DFT results

## Ni₃AuZn₂ (P4/mmm)
SevenNet-0 (machine-learned potential) results
remark: doubtful: it relaxed to a cell whose proportions differ from the given one's by over 8%
energy of formation: -0.14 eV/atom

## BaAuBiSe₃ (P2₁/m), (100)-oriented surface, 8.4 Å slab
DFT-r2SCAN results
work function: 4.46 eV

## Mg₄Pt₂PdAu (R3̄m), Cu-on-Pt substitution, 1 out of 8
DFT-HSE06 results
substitution energy: 1.68 eV

## tetragonal LaVO4 (I41/amd), Fe substituting for V, 1 in 6
OFR2 results
calculated widest gap near the Fermi level: 0.752 eV
calculated gap between filled and empty levels: 0.752 eV
expt.: undoped LaVO4 (monoclinic monazite, P21/c): band gap = 3.4 eV (powder, 300 K, diffuse reflectance)

## CaYNi₂As₂ (P6₃/mmc), Mn-on-Ni substitution, 1 out of 12
DFT-r2SCAN results
density of states within about 0.4 eV of the Fermi level: 0.454 states/eV per atom
spin polarisation near the Fermi level: -0.36 %
net spin moment of the cell: 4.462 μB
largest spin moment on one atom: 3.764 μB

## MnPt₄Co₃Ni (Imm2)
DFT-PBEsol results
net moment: 1.13 μB/atom

## IGZO (R3m), Co-on-Ga substitution, 1 out of 4
vdW-DF2 results
remark: doubtful: it includes the strain energy of another functional's geometry
substitution energy: 2.02 eV

## V₃Mo₅ (P4/mmm)
mBEEF results
remark: doubtful: it includes the strain energy of another functional's geometry
energy of formation: -0.15 eV/atom

## ZrAu₂Ga (Fm3̄m), (110)-oriented surface, 7.0 Å slab
r2SCAN+rVV10+SOC results
calculated band gap: 0.00 eV

## YMnCo₄ (F4̄3m), neutral antisite Co on the Y sublattice, calculated in a cell of 24 atoms
AM05 results
density of states within about 0.4 eV of the Fermi level: 1.199 states/eV per atom
spin polarisation near the Fermi level: -62.00 %
largest spin moment on one atom: 3.566 μB

## Sr₄CaS₅ (I4/mmm), (100)-oriented surface, 8.4 Å slab
HISS results
electron affinity: 1.67 eV

## In₂Se₅ (P1)
r2SCAN+D3(BJ) results
lattice constant a: 4.096 Å
lattice constant b: 8.040 Å
lattice constant c: 12.26 Å